Simulation summary

According to rVV10, TlGaSSe (space group C2/m) (-3% uniaxial strain along [100]) has a volume of 26 Å^3/atom.

According to r2SCAN meta-GGA, BaSeBr (space group #71) (-1.5% strain applied along the [010] axis) has a total (electronic + ionic) dielectric constant of 7.

At the HSE06 hybrid DFT level, Sc2CuIn (space group #123) (under 1 GPa pressure) shows a near-Fermi-level density of states (DOS, window half-width ≈ 0.2 eV) of 0.468 states/eV per atom and a ⟨vF⟩ of 4.942 10⁵ m/s.

According to r2SCAN meta-GGA, WAl (space group #123) has a lowest q = 0 optical phonon frequency ν_opt (minus sign if imaginary) of 198.7 cm^-1.

According to SevenNet-0 (machine-learned potential), Sr2CaF6 (space group Immm) has a G_Hill of 31.58 GPa, a Hill-averaged Young's modulus of 82.29 GPa, a maximum zone-centre phonon frequency ω_max of the modelled cell of 327.9 cm^-1, a Poisson's ratio (Voigt–Reuss–Hill average) of 0.303, a longitudinal wave velocity of the polycrystalline aggregate of 5.400 km/s and an isotropic aggregate VS of 2.871 km/s.

At the LDA+SOC level, Au2CdI4 (space group #121) (using the Ag2CdI4 cell parameters) (remark: without LO-TO splitting) shows a highest Γ-point phonon frequency of 146 cm^-1.

According to GAM, NaAlS2 (space group #115) has a bulk elastic modulus of 45 GPa.

At the HSE06 hybrid DFT level, CaPtAl (space group #189) shows an elastic stiffness c33 of 158.1 GPa, an elastic stiffness c44 of 48.85 GPa, a Poisson's ratio (Voigt–Reuss–Hill average) of 0.320, a longitudinal wave velocity of the polycrystalline aggregate of 4.342 km/s, an isotropic aggregate VS of 2.235 km/s and a ΘD (elastic) of 275.5 K.

At the QSGW level, gallium tantalate (space group #65) (uniaxially strained by +3% along [100], zero transverse strain) shows a calculated E_gap of 4.6 eV. When unstrained GaTaO4 (P2/c) is measured, the band gap is 4.61 eV (powder, diffuse reflectance).

According to DFT (PBEsol), Ti3Ag (space group Pm-3n) (-2% biaxial strain in the (001) plane) (remark: without LO-TO splitting) has a highest Γ-point phonon frequency of 311 cm^-1.

According to DFT (PBEsol), TiAgF6 (space group P-1) has a lowest q = 0 optical phonon frequency ν_opt (minus sign if imaginary) of 71.27 cm^-1.

At the HSE12 level, t-zirconia (-1% strain applied along the [001] axis) shows a calculated E_gap of 6.1 eV. Experiment gives unstrained ZrO2 (tetragonal, P42/nmc) a band gap of 5.8 eV.